Computed values

At the DFT-PBEsol level, Se substituting for As (site 1 of 2) in Ga4As3Sb (Pmm2) (1 in 12) (remark: doubtful) shows a substitution energy of 0.3 eV.
At the vdW-DF2 level, Heusler Co2FeSi shows a mean density of states in a window of roughly ±0.4 eV centred on EF of 1.200 states/eV per atom, a DOS spin polarization near EF of -66.92 % and a max. atomic spin moment ms of 2.739 μB. Experiment gives it an ordered moment of 2.6 μB (L2_1 full Heusler, for Fe, 300 K, XMCD at L2).
According to DFT-HSE06, the (110) surface of Ta3MoSi2 (Fmm2) (4.3 Å film) has a computed electronic band gap of 0.0 eV.
According to DFT-HSE06, the (11-20) surface of ordered In0.5Al0.5As0.5Sb0.5 (R3m) (thickness t = 8.6 Å) has a computed electronic band gap of 1.5 eV.
At the DFT-r2SCAN level, Na2AgCl3 (I4/mmm) shows a directionally averaged hole effective mass (harmonic mean) of 0.743 m_0.
According to HISS+SOC, the (0001) surface of Nb4W3 (R-3m) (19.4 Å film) has a work function Φ of 4.2 eV.
According to GW (G₀W₀@r2SCAN), a neutral arsenic-on-aluminum antisite (As_Al) in ordered In0.75Al0.25As0.75Sb0.25 (Pm) (supercell of 32 atoms) has a computed widest gap in the density of states around EF of 0.659 eV and a computed energy separation between the highest filled and lowest empty states of 0.659 eV.
At the DFT-PBEsol level, a silicon dopant on an antimony site (Si_Sb) (7-fold site) in BaSbH (P1) (1/12 substitution) shows an a-axis lattice constant of 5.351 angstrom, a lattice parameter b of 5.419 angstrom, a lattice parameter c of 6.505 angstrom, an average distance from the dopant atom to the nearest neighboring atom of 2.670 angstrom and a relative variation of the volume per atom of -1.213 %.
According to DFT-r2SCAN, the neutral copper interstitial (Cu_i) in SnGe4O9 (C2) (supercell of 28 atoms) has a maximum change in position of a host atom of 0.204 angstrom.
At the DFT-PBEsol level, TiIr2Ga (I4/mmm) shows an elastic stiffness coefficient c13 of 194.8 GPa, an elastic stiffness coefficient c33 of 372.7 GPa, an elastic stiffness coefficient c44 of 119.1 GPa, a polycrystalline Poisson's ratio ν (Hill average) of 0.307, a polycrystalline P-wave velocity of 5.246 km s⁻¹ and an aggregate shear-wave velocity VS of 2.770 km s⁻¹.
At the DFT-r2SCAN level, Sr2Mg2ZnAu3Ga4 (Cm) shows a mass per unit volume of 7.566 g/cm3, a mean nearest-neighbour distance of 2.751 angstrom, an a-axis lattice constant of 16.77 angstrom, a lattice parameter b of 4.435 angstrom, a lattice parameter c of 7.692 angstrom and a β (conventional cell) of 117.2 degrees.
According to vdW-DF-cx, the (100) surface of TiIrAl2 (I-4m2) (thickness t = 7.8 Å) has a computed electronic band gap of 0.0 eV.
At the DFT-PBEsol level, the (001) surface of CrIrCo2 (Cmcm) (thickness t = 8.0 Å) (remark: doubtful) shows a surface energy γ of 2.9 J m⁻².
According to DFT (LDA), Ta2NbSe12I (P-421c) (remark: doubtful: it includes the strain energy of another functional's geometry) has an enthalpy of formation of -0.6 eV/atom.
According to HISS, the (100) surface of YScAg4 (Cmmm) (10.2 Å film) has a computed electronic band gap of 0.0 eV.
At the SevenNet-0+D3(BJ) (machine-learned potential) level, a neutral O vacancy (4-fold site) in CaTiO3 (Imma) (40-atom cell, from the pure elements) shows an E_f of 5.5 eV.
At the r2SCAN+D3(BJ) level, In2Sb2Te5S (Cm) shows an average bond length from S to its 3 closest atoms of 2.613 angstrom and an average bond length from Te to its 3 closest atoms of 2.997 angstrom.
According to WC, Ba2Pt2Au2BiAsSb2 (Pm) (remark: doubtful: it includes the strain energy of another functional's geometry) has an E_mix (ref. BaPtAuBiSb and BaPtAuAsSb, both P21/m) of 12.36 meV per atom.
At the r2SCAN+D3(BJ) level, a two-dimensional structure of MgV2Cl6 (C2/m) (1L nanosheet) (remark: not the ground state) shows a total magnetic moment per atom of 0.7 μB per atom.
According to SCAN, a bromine dopant on a sulfur site (Br_S) in ordered NaAlS0.5Se1.5 (C2) (1/6 substitution) (remark: doubtful: it includes the strain energy of another functional's geometry) has a substitution energy of 2.3 eV.
At the r2SCAN+D3(BJ) level, ordered Al0.625In0.125Ga0.25Te0.5Se0.5 (Pm) shows a directionally averaged hole effective mass (harmonic mean) of 0.356 m_0 and an E_mix (ref. In3GaTe2Se2 and Al3GaTe2Se2, both R3m) of -1.611 meV per atom.
According to DFT (LDA), a chlorine dopant on a boron site (Cl_B) in AlB2-type yttrium diboride (1/16 substitution) has a mean density of states in a window of roughly ±0.4 eV centred on EF of 0.280 states/eV per atom.
At the HLE17 level, an iron dopant on a vanadium site (Fe_V) (site 1 of 2) in V5MoSi2 (P-4m2) (1/20 substitution) shows a mean density of states in a window of roughly ±0.4 eV centred on EF of 1.068 states/eV per atom.
At the DFT-r2SCAN level, a chlorine dopant on an oxygen site (Cl_O) (site 1 of 2) in CrPO4F (C2/c) (1/16 substitution) shows an a-axis lattice constant of 6.628 angstrom, a lattice parameter b of 8.018 angstrom, a lattice parameter c of 7.186 angstrom, an average distance from the dopant atom to the nearest neighboring atom of 2.054 angstrom and a relative variation of the volume per atom of 4.081 %.